Calculated properties

Crystal, Space group, System, Method, Remark, Result, measured
Zn4ZrP2Bi2, "P4/mmm, No. 123", -, MACE-MPA-0 (machine-learned potential), -, lowest optical phonon frequency at Γ (imaginary shown as negative) 22.70 cm^-1, -
body-centered cubic Nb, -, +2% isotropic strain within the (001) plane, DFT-PBEsol, -, mean atomic volume 18 A^3/atom, unstrained Nb (Im-3m): volume 18.56 Å³/atom (diffraction)
Mn2GeO4, "P212121, No. 19", -, PBE+U, -, "calculated E_CBM − E_VBM over the mesh k-points only (may exceed the true Eg, taken as 0 if below 0.1 eV) 1.64 eV", -
CdInAlO4, Imma, -, MACE-MPA-0 (machine-learned potential), -, lowest optical phonon frequency at Γ (imaginary shown as negative) 98.68 cm^-1, -
SrNi2GaSi, "I4mm, No. 107", -, DFT-PBE, -, ρ 5.633 g/cm^3; average nearest-neighbor distance ⟨dNN⟩ 2.511 angstrom; a 4.166 angstrom; lattice constant c 10.29 angstrom; average distance from the Sr site to its 22 nearest neighbors 3.492 angstrom, -
Co2Ni3Si10, "I4/mmm, No. 139", -, DFT (r2SCAN), -, ΔEf -0.4 eV/atom, -
tetragonal GeO2, -, +0.75% isotropic strain within the (110) plane, MACE-MPA-0 (machine-learned potential), -, E(ε) − E(0) 1.941 meV per atom; average in-plane stress (tensile positive) 4.201 GPa, -
BaSrHfSnO6, "Pmmm, No. 47", under uniaxial strain of -0.8% in the [010] direction, PET-OMAD-S (machine-learned potential), -, E(ε) − E(0) 0.664 meV per atom; uniaxial tensile stress (negative in compression) -1.909 GPa, -
PbTiO3, "Amm2, No. 38", -, PET-MAD-S 1.6 (machine-learned potential), -, mean atomic volume 13 A^3/atom, PbTiO3 (P4mm): volume 12.63 Å³/atom (diffraction)
LiFe6Ge4, "R-3m, No. 166", -1.5% isotropic strain within the (0001) plane, DFT-PBEsol, "doubtful: the average over energy may be far from the value at the Fermi level itself, and can even change the other way", "near-Fermi-level density of states (DOS, window half-width ≈ 0.4 eV) 0.721 states/eV per atom; spin polarization ratio near the Fermi energy -52.26 %", -
Mn7Zn6Ge2, "Fd-3m, No. 227", -, DFT-PBE, -, largest atomic spin magnetic moment 3.010 Bohr magnetons, -
ordered Ga0.5Al0.5As, "P3m1, No. 156", -1% isotropic strain within the (0001) plane, SevenNet-0+D3(BJ) (machine-learned potential), -, lowest optical phonon frequency at Γ (imaginary shown as negative) 72.40 cm^-1, -